First-principles data

## Mg3Ag (Immm)
MACE-MPA-0 (machine-learned potential) results
energy of formation: -0.11 eV/atom

## rhombohedral Pt4Al3Ge (#146)
DFT-PBEsol results
energy of formation: -0.85 eV/atom

## monoclinic ordered Hf0.75Zr0.25Se2 (#12), two-dimensional structure, thickness 1 layer
r²SCAN+D3(BJ) results
energy of formation: -1.48 eV/atom

## trigonal Rb4IrCuC4 (#164)
DFT-PBEsol results
energy of formation: 0.24 eV/atom

## monoclinic ordered Si0.5Ge0.125Sn0.375 (#3)
LAK results
energy of formation: 0.18 eV/atom

## rhombohedral ordered Ta0.5Nb0.5Fe2Al (#166)
DFT-PBE results
energy of formation: -0.42 eV/atom

## monoclinic ordered AlP0.25Sb0.5As0.25 (#8)
DFT-PBE results
energy of formation: -0.32 eV/atom

## monoclinic In3GaSb3N (#6)
PET-OMat-S (machine-learned potential) results
energy of formation: 0.05 eV/atom

## monoclinic TiTaGeSi3 (#5)
AM05 results
remark: doubtful: it includes the strain energy of another functional's geometry
energy of formation: -0.59 eV/atom

## tetragonal TiVO4 (#119)
DFT-PBE results
energy of formation: -2.67 eV/atom

## tetragonal Mo5As4 (#87)
DFT-PBE results
energy of formation: -0.27 eV/atom

## orthorhombic HfTiN (#31)
AM05 results
remark: doubtful: it includes the strain energy of another functional's geometry
energy of formation: -1.45 eV/atom

## CdI2-type magnesium bromide
PBE+D3(BJ) results
energy of formation: -1.75 eV/atom
lab value: formation enthalpy -524.3 kJ/mol (hexagonal, 298 K)

## orthorhombic FeCo3B2 (#42)
PET-OMat-S (machine-learned potential) results
energy of formation: -0.27 eV/atom

## monoclinic ordered Zr0.5Ti0.5O2 (#7)
DFT-PBEsol results
energy of formation: -3.34 eV/atom
lab value: ZrTiO4 (alloy, Pbcn): formation enthalpy -2024 kJ/mol (298 K, oxide-melt solution calorimetry)

## cubic Ba2RuSnO6 (#225)
DFT-PBE results
energy of formation: -1.91 eV/atom

## cubic ordered Ba0.5Sr0.5HfO3 (#225)
DFT-PBE results
energy of formation: -3.30 eV/atom

## monoclinic ZrSnS4 (#10)
r²SCAN+rVV10 results
energy of formation: -1.17 eV/atom

## tetragonal LaCuOSe (lanthanum copper oxyselenide) (#129)
DFT-PBE results
energy of formation: -2.00 eV/atom

## hexagonal Ti4InC2Sb (#187)
DFT (LDA) results
remark: doubtful: it includes the strain energy of another functional's geometry
energy of formation: -0.76 eV/atom

## orthorhombic W3GeSi5 (#42)
optB88-vdW results
remark: doubtful: it includes the strain energy of another functional's geometry
energy of formation: -0.10 eV/atom

## monoclinic Sn2Si3CGe4 (#8)
DFT-r2SCAN results
energy of formation: 0.25 eV/atom

## rhombohedral ordered HfNCl0.5Br0.5 (#160)
PBE+D3(BJ) results
energy of formation: -1.93 eV/atom

## wurtzite Si0.5Ge0.5 (#186)
PET-OMat-S (machine-learned potential) results
energy of formation: 0.03 eV/atom